Computed values

holmium phosphate in I41/amd, tetragonal / HSE06 / aggregate shear modulus 68.6 GPa / tensile modulus (isotropic) 179 GPa / Poisson's ratio (polycrystalline average) 0.303 / C11 278 GPa / C12 30.2 GPa / C13 101 GPa; vs measured: Young's modulus 170 GPa (polycrystal, 98% dense), Poisson's ratio 0.299 (polycrystal, 98% dense)
zinc diarsenide in P21/c, monoclinic / BLYP / formation energy from the elements -0.18 eV per atom; vs measured: formation enthalpy -7.6 kcal/mol (298 K)
sperrylite (platinum diarsenide) / optB86b-vdW / average volume per atom 18.2 A^3/atom; vs measured: volume 17.71 Å³/atom (diffraction)
alpha-molybdenum(VI) oxide in Pnma, orthorhombic / rVV10 / cell length a 14.105 Å / b-axis lattice constant 3.722 Å / c-axis length 3.940 Å; vs measured: a = 3.962, b = 13.86, c = 3.697 Å (alpha, orthorhombic layered, powder, Pbnm setting, diffraction, on the paper's own axes)